Simulation summary

Al$_4$N$_3$P (Cm), under +2.25% shear between [010] and [100] / DD-RSH-CAM / theoretical band gap 1.49 eV
ZnLaAs (Cmcm) / DFT-HSE06 / theoretical band gap 0.00 eV
PdRb$_2$C$_2$ (P-3m1), same cell size and shape as K$_2$PdC$_2$ / DFT-HSE06 / theoretical band gap 2.62 eV; vs experiment: PdRb2C2 (P-3m1): optical gap = 2.77 eV (at the absorption edge's inflection point, at an unstated temperature, by diffuse reflectance, on a powder)
ZnBeTe$_2$ (P-4m2) / DFT-HSE06 / theoretical band gap 2.56 eV
ordered Sr$_{0.5}$Ca$_{0.5}$O (I4$_1$/amd), +3% [110] uniaxial strain / DFT-PBEsol / theoretical band gap 3.28 eV
In2Ga4AsP3Sb2 (C2) / HISS / theoretical band gap 1.14 eV
strontium yttrium oxide (Fd-3m), same cell size and shape as SrIn$_2$O$_4$ / DD-RSH-CAM / theoretical band gap 7.32 eV; vs experiment: unstrained SrY2O4 (Pnma): band gap = 6.1 eV (vacuum-ultraviolet reflectance)
Ga$_3$In$_2$As$_4$P (I-4m2) / B3PW91 / theoretical band gap 1.21 eV
HfSi$_2$GeO$_8$ (Cmm2), at a pressure of 4.5 GPa / WC / theoretical band gap 2.79 eV
Mo$_5$WC$_6$ (P-6m2) / DFT-PBEsol / theoretical band gap 0.00 eV
AgAuSc (I4mm) / DFT-HSE06 / theoretical band gap 0.00 eV
PdBaTe (Cmcm) / PBE0 / theoretical band gap 1.27 eV
Zr$_2$VSe$_5$S (Cm) / HSE06+D3(BJ) / theoretical band gap 0.00 eV
wurtzite magnesium selenide (P6$_3$mc) / DFT-HSE06 / theoretical band gap 3.66 eV; vs experiment: MgSe (zincblende, F-43m): band gap = 4.0 eV
InCuPt$_2$ (I4/mmm) / DFT-HSE06 / theoretical band gap 0.00 eV
Ba2ZrPbO6 (Fm-3m), +1% uniaxial strain along [111] / DFT-PBEsol / theoretical band gap 2.31 eV
Mg2YFe2 (I4/mmm) / DFT-HSE06 / theoretical band gap 0.00 eV
GePb5C2 (P3m1) / TM / theoretical band gap 0.00 eV
Ti2Se3 (R-3c), +1% biaxial strain in the (0001) plane / LDA (VWN) / theoretical band gap 0.00 eV
rutile vanadium dioxide (P4$_2$/mnm), at a pressure of 4.5 GPa / DFT-PBEsol / theoretical band gap 0.00 eV; vs experiment: VO2 (phase not stated) at ambient pressure: band gap = 0.67 eV (semiconducting state, below transition)
CdS (R3m), +2.25% biaxial strain in the (0001) plane / DFT-HSE06 / theoretical band gap 2.05 eV; vs experiment: unstrained CdS (P63mc): band gap = 2.4 eV (bulk)
Ag$_2$BeI$_4$ (I-42m) / DFT (LDA) / theoretical band gap 2.18 eV
BiTlAlAsTe$_4$ (P2/m) / HISS (remark: doubtful) / theoretical band gap 0.26 eV
BaCaZnTe3 (Cmcm) / DFT-HSE06 / theoretical band gap 2.11 eV